Calculated properties

bromellite (beryllia), on the r2SCAN structure by AFQMC, under hydrostatic pressure (remark: in a supercell of 12 atoms, carried to the infinite crystal by the RPA) => B_0 225 GPa; vs experimental value: bulk modulus 240 GPa
calcium iridate [Cmcm, no. 63] by r2SCAN+rVV10 => spin contribution to the Ir magnetic moment 0.41 μB
montebrasite (LiAl(PO4)(OH)) by HSE06+D3 => average volume per atom 9 Å³ per atom; vs experimental value: volume 8.90 Å³/atom (diffraction)
yttrium dialuminide [Fd-3m, no. 227] by r²SCAN => ΔH_f -0.6 eV per atom; vs experimental value: formation enthalpy -160.4 kJ/mol (Calvet calorimetry)
Sm2Ti2O5S2 [I4/mmm, no. 139] by LAK => ΔH_f -3.2 eV per atom
chlorargyrite (silver(I) chloride) by HSE06+D3 => static relative permittivity 10; vs experimental value: static permittivity 12.3 (cerargyrite)
monoclinic diboron trisulfide by r2SCAN-L => unit-cell edge length a 4.097 Å, b-axis lattice constant 10.801 Å, cell parameter along the c axis 18.961 Å, β 96.73 degrees
LiIn [Fd-3m, no. 227] by r2SCAN+rVV10 => unit-cell edge length a 6.794 Å; vs experimental value: a = 6.79 Å (NaTl type, 300 K, neutron diffraction)
silicon by optB88-vdW (remark: without LO-TO splitting) => highest-frequency Γ mode without LO–TO splitting 503 cm⁻¹; vs experimental value: highest zone-centre phonon 520.4 cm⁻¹ (diamond cubic, Raman spectroscopy)
Sc5Sn3 [P63/mcm, no. 193] by revPBE => unit-cell edge length a 8.510 Å, cell parameter along the c axis 6.147 Å; vs experimental value: a = 8.35, c = 6.055 Å (diffraction)
alpha-titanium silicocarbide by OFR2 => longitudinal sound velocity 9.19 km/s, transverse sound velocity 5.62 km/s, Θ_D 808 K; vs experimental value: longitudinal speed of sound 9.1 km/s (312 MAX phase), transverse speed of sound 5570 m/s (312 MAX phase), Debye temperature 813 K (312 MAX phase, from elastic constants)
stibnite antimony sulfide by rVV10 => average volume per atom 25 Å³ per atom; vs experimental value: volume 24.33 Å³/atom (225 K, diffraction)
Ru2MnGe [Fm-3m, no. 225] by AM05 => ΔH_f -0.3 eV per atom
AgBiP2Se6 [R-3] by PBE+D3 => calculated minimum direct energy gap 1.27 eV; vs experimental value: smallest direct gap 1.67 eV (at 20 K, by thermoreflectance, on a thin flake)
xenotime holmium orthophosphate by B3LYP (remark: the highest of several in any direction) => zone-center LO phonon frequency 1180 cm⁻¹
YFe3 [R-3m, no. 166] by GGA-PBEsol => average volume per atom 14 Å³ per atom
ThSi2-type barium digermanide by optB88-vdW => ΔH_f -0.6 eV per atom
nickel thiophosphate [C2/m, no. 12] by HSE => ΔH_f -0.5 eV per atom
zircon terbium vanadate by revPBE+D3 (remark: 4f levels left out) => calculated minimum direct energy gap 2.95 eV
black orthorhombic cesium lead triiodide by revTPSS => average volume per atom 49 Å³ per atom; vs experimental value: volume 44.51 Å³/atom (295 K, diffraction)
bismuth iron molybdate [C2/c, no. 15], on the HSE06+D3 structure by HSE => high-frequency dielectric constant 5.13
CuHg(SeO3)2 [P21/c, no. 14] by rVV10 => average volume per atom 15 Å³ per atom; vs experimental value: volume 14.51 Å³/atom (293 K, diffraction)
half-Heusler niobium iron antimonide by OFR2 => longitudinal sound velocity 5.84 km/s, transverse sound velocity 3.17 km/s, Θ_D 406 K; vs experimental value: Debye temperature 375 K (polycrystal, calorimetric, C/T vs T² fit below 11 K)
pyrite-type MnTe2 [Pa-3] by LAK (remark: in its own antiferromagnetic order) => net spin moment 0.0 μ_B/atom